Calculated properties

We ran r2SCAN on Ba2 Be1 O5 Sr2 in #164 and found that its formation energy from the elements is -2.7 eV atom⁻¹.

When O6 Pt2 Ti1 in #10 is calculated with HSE06, the net magnetization is 0.0 μB/atom.

Experimentally, NbPS (Immm) has a volume of 16.08 Å³/atom (diffraction). When NbPS in Immm is calculated with r2SCAN, the V/N is 16 Å^3/atom.

When the (102) surface of ZnBe3O4 in I-42m is calculated with r2SCAN, the valence band maximum below the vacuum level is 6.7 eV.

When chalcopyrite AgAlS2 is calculated with an optimally tuned hybrid (PBE-based), the tuned amount of Fock exchange in the short range is 32.2 % and the WF spread Ω for the orbital used to tune the hybrid is 2.02 Å².

We ran r2SCAN on B1 Fe1 Ta1 in #62 and found that its largest local moment is 2.00 μ_B, its magnetization is 0.67 T, its magnitude of the spin polarization at the Fermi level is 24 % and its energy change from FM to the most stable non-FM ordering is 45 meV per magnetic atom.

Experiment gives TeO2 (P41212) a cohesive energy of 3.57 eV per atom (heats of formation). We ran diffusion Monte Carlo on cohesion (with LDA's fixed nodes) on paratellurite (TeO2) and found that its DMC atomization energy per atom is 3.51 eV atom⁻¹.

We ran r2SCAN on a (11-22)-oriented β-Nb2C surface and found that its surface formation energy is 2.9 J m⁻².

Measurements on B2O3 (P3121) find a volume of 9.05 Å³/atom (diffraction). We ran the RPA on the volume (on r2SCAN's orbitals) on alpha-B2O3 in P3121 and found that its volume in the random-phase approximation is 9.06 Å^3/atom.

When B3 Ta4 in #63 is calculated with r2SCAN, the ρ is 14.67 g/cm^3, the energy relative to competing phases is 14 meV atom⁻¹, the cohesive energy (E_coh) is 7.97 eV atom⁻¹ and the DOS(EF) is 0.21 per eV per atom.

When Al2 Ba1 O5 Pd1 in #5 is calculated with r2SCAN, the formation energy from the elements is -2.6 eV atom⁻¹.

We ran r2SCAN+U on Ga1 O3 Ti1 in #11 and found that its V/N is 15 Å^3/atom.